Computed values

PBEsol run on SiO2 in P1, +0.5% biaxial strain in the (001) plane finished: volume = 17.5 A^3/atom; vs measured: unstrained SiO2 (P1): volume = 14.74 Å³/atom (diffraction)
PBE run on KSrWNbO6 in F-43m finished: volume = 13.0 A^3/atom
PBEsol run on orthorhombic As2Sc2Se2Zr in Pmmm, orthorhombic, ε_biax = +1.5% in the (010) plane finished: volume = 22.5 A^3/atom
Stillinger-Weber (force field) run on trigonal SSeZn2 in P3m1, trigonal, P3m1 configuration, 12% heteroatomic pairs finished: volume = 21.3 A^3/atom
PBEsol run on hexagonal ScTe in P63/mmc, hexagonal, -1.5% strain applied along the [11-20] axis finished: volume = 24.3 A^3/atom; vs measured: unstrained ScTe (P63/mmc): volume = 24.71 Å³/atom (293 K, diffraction)
PET-MAD-S 1.6 (machine-learned potential) run on tetragonal AsGa2InSb2 in I-4m2, tetragonal finished: volume = 23.4 A^3/atom
LDA run on zinc-blende SZn in F-43m, cubic, ε_biax = +1.6% in the (001) plane finished: volume = 18.8 A^3/atom; vs measured: unstrained SZn (F-43m): volume = 20.51 Å³/atom (diffraction)
MEAM (force field) run on 21R-SiC in R3m, +3% uniaxial strain along [1-100] finished: volume = 10.5 A^3/atom; vs measured: unstrained SiC (P3m1): volume = 10.35 Å³/atom (diffraction)
MACE-MPA-0 (machine-learned potential) run on HfCo6Ge4Si2 in P-6m2, +1% biaxial strain in the (11-20) plane finished: volume = 13.1 A^3/atom
PBEsol run on monoclinic C4NbTa2Ti in P2/m, monoclinic finished: volume = 10.7 A^3/atom
LDA run on tetragonal Ag2Cs2S4Ti in P42/mcm, tetragonal finished: volume = 25.5 A^3/atom; vs measured: volume = 27.35 Å³/atom (153 K, diffraction)
PBEsol run on cubic MgS8Y4Zn in F-43m, cubic, +0.75% strain applied along the [111] axis finished: volume = 23.5 A^3/atom
SevenNet-0 (machine-learned potential) run on cubic CoCu8Ni3 in Pm-3m, cubic finished: volume = 14.2 A^3/atom
PBEsol run on EuNiPdAl9 in P-6m2 finished: volume = 17.8 A^3/atom
PBEsol run on rhombohedral C5Hf3Nb2 in R-3m, rhombohedral, pressurized to 5 GPa finished: volume = 11.5 A^3/atom
PBE run on orthorhombic O6Pb2TiZr in Pmm2, orthorhombic, ε_biax = -0.5% in the (001) plane finished: volume = 14.5 A^3/atom